Q: What does r²SCAN+rVV10 give for Sc3B5C [P-62m]?
A: The volume per atom is 9.6 Å³ per atom.

Q: What does r2SCAN give for Cs2Ni(PO4)(OH) [P21/m]?
A: The volume per atom is 16.2 Å³ per atom.

Task: estimate the r²SCAN+rVV10 result for BaZnSn [P63/mmc].
Answer: calculated density 5.72 g/cm3, signed distance to the hull of all other phases (positive above) -14 meV/atom, E_coh per atom 3.10 eV atom⁻¹ and N(E_F) 0.16 per eV per atom

Q: What does r2SCAN give for Th(SO4)(SeO3) [Pmn21]?
A: The volume per atom is 18.9 Å³ per atom.

Q: What does PBEsol give for Mn2GeO4 (manganese(II) orthogermanate) [I-42d]?
A: The formation energy per atom is -1.46 eV atom⁻¹.

Task: estimate the r²SCAN+rVV10 result for Mn6As2Se3 [R3m].
Answer: volume per atom 20.6 Å³ per atom

Task: estimate the r2SCAN result for Zr2Ni2In [P4/mbm].
Answer: calculated density 8.04 g/cm3, signed distance to the hull of all other phases (positive above) -65 meV/atom, E_coh per atom 5.16 eV atom⁻¹ and N(E_F) 0.56 per eV per atom

Task: estimate the r2SCAN result for K3BaCu7S6 [C2/m].
Answer: calculated density 4.08 g/cm3, signed distance to the hull of all other phases (positive above) -8 meV/atom and E_coh per atom 3.79 eV atom⁻¹

Q: What does r²SCAN+U+rVV10 give for AgMnRuBr6 [P312]?
A: The volume per atom is 25.9 Å³ per atom.

Q: What does PBE give for Sc2NiPd [Fm-3m]?
A: The formation energy per atom is -0.68 eV atom⁻¹.

Q: What does r2SCAN give for CsAgF2 [R-3m]?
A: The volume per atom is 29.7 Å³ per atom.

Q: What does r2SCAN give for Np3Ir2Ga9 [C2/m]?
A: The volume per atom is 18.9 Å³ per atom.

Q: What does r²SCAN+D4 give for C5H3NI2 [Fmm2]?
A: The calculated electronic band gap is 3.23 eV.

Task: estimate the r2SCAN result for Hg2Ni2SF6 [Fd-3m].
Answer: calculated density 7.17 g/cm3, signed distance to the hull of all other phases (positive above) -27 meV/atom and E_coh per atom 3.44 eV atom⁻¹

As measured, LaCo5 (P6/mmm) has a volume of 14.96 Å³/atom (diffraction).
Task: estimate the r2SCAN result for CaCu5-type LaCo5.
Answer: volume per atom 14.6 Å³ per atom

Task: estimate the HSEsol result for LaAcCu2Te4 [C2/m].
Answer: calculated E_g (direct) 0.95 eV, calculated density 6.88 g/cm3 and signed distance to the hull of all other phases (positive above) 90 meV/atom